CsCl-type LaAg (Pm-3m): theory against experiment

Debye temperature
- calculated, PBE: 145.5 K
- calculated, r2SCAN: 162.8 K
- calculated, optB88-vdW: 152.9 K
- calculated, revPBE+D3(BJ): 139.4 K
- calculated, PET-OMat-S (machine-learned potential): 177.5 K
- calculated, PET-MAD-S 1.6 (machine-learned potential): 118.2 K
- calculated, PBEsol: 154.6 K
- experiment: 125 K (cubic, calorimetric)

Lattice constant a
- calculated, r2SCAN: 3.816 Å
- calculated, RPBE: 3.883 Å
- calculated, PBE: 3.831 Å
- calculated, LAK: 3.927 Å
- calculated, vdW-DF-cx: 3.757 Å
- calculated, SCAN: 3.799 Å
- calculated, PBEsol: 3.752 Å
- calculated, vdW-DF2: 3.942 Å
- calculated, PBE+D3: 3.767 Å
- calculated, HSE06: 3.84 Å
- calculated, revPBE: 3.868 Å
- calculated, PBE0: 3.839 Å
- calculated, optB88-vdW: 3.808 Å
- calculated, LDA: 3.706 Å
- experiment: 3.792 Å (1.8 K, neutron diffraction)
- experiment: 3.814 Å (CsCl type, polycrystal, 298 K, X-ray diffraction)
- experiment: 3.76 Å (diffraction)
- experiment: 3.815 Å (295 K)

C12
- calculated, revPBE: 40.6 GPa
- calculated, r2SCAN+rVV10: 49.6 GPa
- calculated, LAK: 37 GPa
- calculated, optB88-vdW: 48.94 GPa
- calculated, r2SCAN+D3: 49.6 GPa
- calculated, PBE: 46.1 GPa
- calculated, RPBE: 38.6 GPa
- calculated, PBEsol: 53.6 GPa
- calculated, LDA: 60.7 GPa
- calculated, revTPSS: 51.9 GPa
- calculated, PBE0: 38.2 GPa
- calculated, r2SCAN: 46.7 GPa
- calculated, r2SCANh: 43 GPa
- calculated, B3LYP: 37.8 GPa
- experiment: 43.2 GPa (270 K, elastic constant measurement)

Band gap
- calculated, PBEsol: 0.00 eV
- calculated, rSCAN: 0.00 eV
- calculated, HSE06: 0.00 eV
- calculated, PBEsol+U: 0.00 eV
- calculated, r2SCAN: 0.00 eV
- calculated, MS0: 0.00 eV
- calculated, revPBE+D3(BJ): 0.00 eV
- calculated, WC: 0.00 eV
- calculated, PW91: 0.00 eV
- calculated, AM05: 0.00 eV
- calculated, BEEF-vdW: 0.00 eV
- calculated, PBE: 0.00 eV
- calculated, LDA: 0.00 eV
- calculated, optB88-vdW: 0.00 eV
- experiment: 0 eV (a metal, no gap)

Volume
- calculated, BLYP: 29.88 Å³/atom
- calculated, r2SCAN: 27.79 Å³/atom
- calculated, PBEsol: 26.42 Å³/atom
- calculated, rev-vdW-DF2: 27.18 Å³/atom
- calculated, LDA: 25.46 Å³/atom
- calculated, HSE06: 28.36 Å³/atom
- calculated, PBE0: 28.28 Å³/atom
- calculated, PET-MAD-S 1.6 (machine-learned potential): 27.35 Å³/atom
- calculated, vdW-DF2: 30.63 Å³/atom
- calculated, r2SCANh: 27.97 Å³/atom
- calculated, SCAN: 27.29 Å³/atom
- calculated, PBE: 28.12 Å³/atom
- calculated, CHGNet 0.3.0 (machine-learned potential): 28.26 Å³/atom
- calculated, HSE06+D3: 26.28 Å³/atom
- experiment: 26.58 Å³/atom (diffraction)

C11
- calculated, PBE+D3: 65.5 GPa
- calculated, LDA: 73 GPa
- calculated, PBE: 59.48 GPa
- calculated, revPBE+D3(BJ): 59.13 GPa
- calculated, r2SCAN: 72.8 GPa
- calculated, MS2: 66.6 GPa
- calculated, HSE06: 74.5 GPa
- calculated, r2SCAN+D4: 73.9 GPa
- calculated, PBEsol: 66.56 GPa
- calculated, PBE0: 84.5 GPa
- calculated, rev-vdW-DF2: 67.1 GPa
- calculated, optB88-vdW: 62.27 GPa
- calculated, SCAN: 83.3 GPa
- calculated, r2SCANh: 81.2 GPa
- experiment: 60.3 GPa (270 K, elastic constant measurement)

Bulk modulus
- calculated, LAK: 46.7 GPa
- calculated, AM05: 55.3 GPa
- calculated, revPBE+D3: 56.2 GPa
- calculated, vdW-DF-cx: 58.9 GPa
- calculated, PET-MAD-S 1.6 (machine-learned potential): 51.24 GPa
- calculated, r2SCAN: 55.21 GPa
- calculated, r2SCAN+rVV10: 57.8 GPa
- calculated, r2SCAN+D3: 57.8 GPa
- calculated, LDA: 64.8 GPa
- calculated, PBE0: 53.6 GPa
- calculated, vdW-DF3-opt2: 56.7 GPa
- calculated, PET-OMat-S (machine-learned potential): 47.99 GPa
- calculated, BEEF-vdW: 47.9 GPa
- calculated, revPBE+D3(BJ): 55.62 GPa
- experiment: 48.9 GPa (270 K, from measured elastic constants)

C44
- calculated, PET-OMat-S (machine-learned potential): 18.68 GPa
- calculated, PBE0: 25 GPa
- calculated, PET-MAD-S 1.6 (machine-learned potential): 16.44 GPa
- calculated, HSE06: 24.5 GPa
- calculated, r2SCAN+D4: 23.1 GPa
- calculated, r2SCAN: 22.2 GPa
- calculated, PBEsol: 23.9 GPa
- calculated, LDA: 24.4 GPa
- calculated, optB88-vdW: 22.5 GPa
- calculated, B3LYP: 20.8 GPa
- calculated, PBE: 21.8 GPa
- calculated, LAK: 18.9 GPa
- calculated, revPBE: 21 GPa
- calculated, vdW-DF2: 17.4 GPa
- experiment: 20.9 GPa (270 K, elastic constant measurement)